Computed values

[PBEsol] orthorhombic Cu₂FeSnSe₄ (copper iron tin selenide) in Fmm2, under biaxial strain of -0.8% in the (100) plane: net magnetic moment μ = 0.00 μB/atom
[PBE+D3(BJ)] trigonal ZrHfS₃Se in P3m1, under biaxial strain of +2.4% in the (0001) plane: calculated minimum direct band gap = 1.291 eV
[PBEsol] Cu in Fm-3m: density of electronic states g(E) within roughly 0.2 eV on either side of the Fermi level = 0.299 states/eV per atom, Fermi velocity averaged over the Fermi surface = 10.86 10⁵ m/s, Voigt–Reuss–Hill shear modulus = 61.23 GPa, Young's modulus E in the Hill approximation = 164.3 GPa, C11 = 214.5 GPa, C12 = 151.9 GPa; vs measured: shear modulus 48 GPa (fcc), Young's modulus 117 GPa (bulk material), C11 170.2 GPa (single crystal), C12 121.6 GPa (fcc, 300 K, resonant ultrasound spectroscopy)
[SCAN] HfZrO4 in P4/mmm (remark: doubtful: it includes the strain energy of another functional's geometry): heat of formation = -3.81 eV atom⁻¹
[PBE+D3(BJ)] monoclinic TiZrS₂Se₂ in Pm, under biaxial strain of +1.2% in the (100) plane: strain-induced change in total energy = 2.107 meV/atom, direction-averaged in-plane stress σ_ip (positive for tension) = 1.635 GPa
[r²SCAN+rVV10] cubic ZrO₂ in Fm3̄m: calculated minimum direct band gap = 4.264 eV; vs measured: ZrO2 (monoclinic, P21/c): smallest direct gap 5.3 eV (electron energy loss spectroscopy)
[PBE] orthorhombic Si₅C₃Ge₂ in Imm2, external pressure of 3 GPa: density of electronic states g(E) within roughly 0.2 eV on either side of the Fermi level = 0.175 states/eV per atom
[HSE06@PBE] rhombohedral NaNbO₃ (sodium niobium oxide) in R3c: calculated VBM–CBM gap = 4.78 eV; vs measured: NaNbO3 (Pbcm): band gap 3.4 eV (photoconductivity)
[PBEsol] cubic MgCdGa₄O₈ (magnesium cadmium gallium oxide) in F4̄3m, -2% [110] uniaxial strain: strain-induced change in total energy = 2.662 meV/atom, uniaxial stress (tension positive) = -3.741 GPa
[PET-OMat-S+D3(BJ) (machine-learned potential)] monoclinic HfPtSe₄ (hafnium platinum selenide) in P2/m: heat of formation = -0.77 eV atom⁻¹
[PET-OMat-S (machine-learned potential)] monoclinic Sr₂ZnWO₆ (strontium zinc tungsten oxide) in P2₁/c, under biaxial strain of +0.75% in the (001) plane: mean atomic volume = 13.2 Å³/atom; vs measured: unstrained Sr2ZnWO6 (P21/c): volume 12.52 Å³/atom (diffraction)
[r²SCAN+rVV10] tetragonal HfZrPbBaO₆ in P4mm, external pressure of 5 GPa (remark: doubtful): harmonic mean of the directional hole effective masses = 1.668 m₀